Simulation summary

rVV10 predicts that a two-dimensional crystal of WTe₂ in Pmn2₁, #31 (1L) has a workfunction of 4.60 eV. In experiments on WTe2 (Pmn21), the work function is 4.9 eV ((001) face, laser ARPES).
HSEsol predicts that Rh₅Ir₃ in Pmm2, #25 has a density of states N(E) averaged over approximately E_F ± 0.4 eV of 0.861 states/eV per atom.